Computed values

cadmium mercury zinc selenide Cd3Hg3Zn2Se8 (space group Cmm2, orthorhombic), ε_biax = +0.8% in the (001) plane / GGA-PBEsol (remark: without LO-TO splitting) / highest-frequency Γ mode without LO–TO splitting 207 1/cm
ordered Ga0.625Al0.375N (space group Cm, monoclinic), ordered Cm structure with 58% unlike-atom pairs / GGA-PBE / calculated density 4.960 g/cm3 / nearest-neighbor distance averaged over all atoms 1.921 angstrom / lattice parameter a 11.02 angstrom / unit cell dimension b 6.368 angstrom / c-axis lattice parameter 5.168 angstrom / conventional-cell β 90.04 °
Nb2CSi (space group R-3m, rhombohedral) / SevenNet-0 (machine-learned potential) / wavenumber of the lowest-lying optical phonon at the Brillouin zone centre (negative if imaginary) 149.1 1/cm
PbBr2 (space group Cmce) / GW (G0W0@PBE) / computed lowest direct band-gap energy E_dir 3.737 eV [measured: PbBr2 (Pnma): optical gap = 3.93 eV (8 K, two-photon excitation spectroscopy)]
silver tin bromide Ag2SnBr6 (space group Fm-3m, cubic), using the K2SnBr6 cell parameters / HSE06@PBE / computed Eg 2.13 eV
CrO2 (chromium dioxide) (space group Pnma, orthorhombic), magnetic moments reversed on every other (010) plane / GGA-PBE (remark: doubtful: it includes the strain energy of another functional's geometry) / energy referenced to the state obtained from a ferromagnetic (FM) initial guess 219.0 meV per Cr atom
ruthenium tungsten oxide RuWO5 (space group Amm2, orthorhombic), ε_biax = -0.75% in the (100) plane / GGA-PBEsol / volume 12.6 A^3/atom
BaAl2ZrO6 (space group R32), at 4 GPa / GGA-PBE / volume 10.9 A^3/atom